1. tetragonal Lu2WO6 (I-42m, no. 121): r²SCAN atomic volume 13.5 Å^3/atom; vs measured: Lu2WO6 (P2/c): volume 11.96 Å³/atom (300 K, diffraction)
2. hexagonal RbBeP (P-6m2, no. 187), on the lattice of RbBeAs: r²SCAN mean distance to the closest neighbouring atom 2.694 Å, average nearest-neighbor distance at the 3-coordinate P site 2.251 Å
3. GaAl2As3 (Imm2), at 4 GPa: HSE calculated bandgap 2.02 eV
4. trigonal Pb2BO3Br (P321, no. 150): GGA-PBEsol electron effective mass m* 0.93 m₀
5. triclinic H2AlCl5 (P1, no. 1): PET-OMAD-S+D3(BJ) (machine-learned potential) atomic volume 21.6 Å^3/atom
6. monoclinic ZnHgSSe (Cc, no. 9): Stillinger-Weber (force field) vt (polycrystal) 2.039 km/s, Debye temperature ΘD from the average sound velocity 236.2 K
7. rhombohedral Pt2Ag3 (R-3m, no. 166): PBEsol+SOC DOS near EF (about ±0.2 eV) 0.411 states/eV per atom
8. tetragonal PSN (Pb2ScNbO6) (P4/mmm, no. 123): HSE (remark: doubtful) harmonic mean of the directional hole effective masses 0.465 m₀
9. tetragonal SrCuIn3 (I4mm, no. 107), on the lattice of LaCuIn3: GGA-PBEsol resistivity ρ at 300 K 10.6 uOhm cm
10. rhombohedral BaSrPdGa (R3m, no. 160), at 4 GPa: GGA-PBEsol lowest optical phonon frequency at Γ (imaginary shown as negative) 70.26 cm^-1
11. La3FeBi (R3m): GGA-PBEsol formation energy from the elements -0.46 eV/atom
12. rhombohedral Na2Li2BaP2 (R-3m, no. 166): PET-OMAD-S (machine-learned potential) atomic volume 21.9 Å^3/atom
13. L12 ZrIr3 (Pm-3m, no. 221): MACE-MPA-0 (machine-learned potential) (remark: without LO-TO splitting) maximum zone-center phonon frequency (no LO-TO splitting) 192 cm^-1
14. orthorhombic Cu2ZnPbS2Se2 (Fmm2, no. 42): r²SCAN formation energy from the elements -0.45 eV/atom
15. tetragonal Pt8Cu2ZnHg (I4/mmm, no. 139): DFT-LDA DOS near EF (about ±0.4 eV) 0.951 states/eV per atom
16. Ti2Ta2Mn (Fmmm): HSE12s DOS near EF (about ±0.4 eV) 0.662 states/eV per atom
17. FrNa2TaO4 (I-42m): HSE crystallographic density Dx 5.673 g/cm³, mean distance to the closest neighbouring atom 2.142 Å, lattice parameter a 6.062 Å, c 8.187 Å, average nearest-neighbor distance at the 4-coordinate Na site 2.433 Å
18. orthorhombic PdSbAs (Pmn21, no. 31): r2SCAN+SOC DOS near EF (about ±0.2 eV) 0.367 states/eV per atom
19. SnPtSe4 (P2/m): GGA-PBEsol DOS near EF (about ±0.2 eV) 0.374 states/eV per atom
20. monoclinic KRbTl2O2 (Cm, no. 8): r2SCAN+D3(BJ)-ATM (remark: without LO-TO splitting) maximum zone-center phonon frequency (no LO-TO splitting) 375 cm^-1
21. 8H-carborundum, -1.5% uniaxial strain along [1-100]: GFN1-xTB (tight binding) atomic volume 11.2 Å^3/atom; vs measured: unstrained SiC (8-layer polytype, P63mc): volume 10.34 Å³/atom (diffraction)
22. rhombohedral CsInCl2 (R-3m, no. 166): DFT-LDA electron effective mass m* 0.47 m₀
23. trigonal Ta3TiN2 (P3m1, no. 156): GGA-PBEsol incompressibility 264 GPa
24. LuCuO2 (P63/mmc): PET-OMat-S+D3(BJ) (machine-learned potential) lowest optical phonon frequency at Γ (imaginary shown as negative) 40.14 cm^-1, average lattice thermal conductivity at 300 K 16.68 W m-1 K-1, κL perpendicular to c at 300 K 15.98 W m-1 K-1, c-axis lattice thermal conductivity at 300 K 18.08 W m-1 K-1, average lattice thermal conductivity of the isotopically pure crystal at 300 K 16.78 W m-1 K-1
25. Cd2MgHg2ZnS6 (Cm), -3% biaxial strain in the (001) plane: r²SCAN lattice parameter a 14.68 Å, lattice parameter b 3.956 Å, c 10.02 Å, crystallographic density Dx 5.362 g/cm³, mean distance to the closest neighbouring atom 2.437 Å, shortest Hg–neighbor distance in the first coordination shell 2.512 Å
26. cubic Cs2KAlCl6 (Fm-3m, no. 225): r²SCAN total (electronic + ionic) dielectric constant 6.8
27. tetragonal AgHg2InSe4 (I-42m, no. 121), -2% biaxial strain in the (001) plane: GGA-PBEsol (remark: without LO-TO splitting) maximum zone-center phonon frequency (no LO-TO splitting) 203 cm^-1
28. orthorhombic NiZnSi (Imma, no. 74): SOGGA DOS near EF (about ±0.2 eV) 0.478 states/eV per atom
29. Sn2Si7C (R3m): HSE calculated bandgap 0.00 eV
30. Sr2FeO2F2 (I4/mmm), -1.2% uniaxial strain along [110]: HSE (remark: without LO-TO splitting) maximum zone-center phonon frequency (no LO-TO splitting) 505 cm^-1
31. B19 VPt: GGA-PBEsol formation energy from the elements -0.58 eV/atom
32. InGa5P6 (R3): MS-PBEl electron effective mass m* 0.17 m₀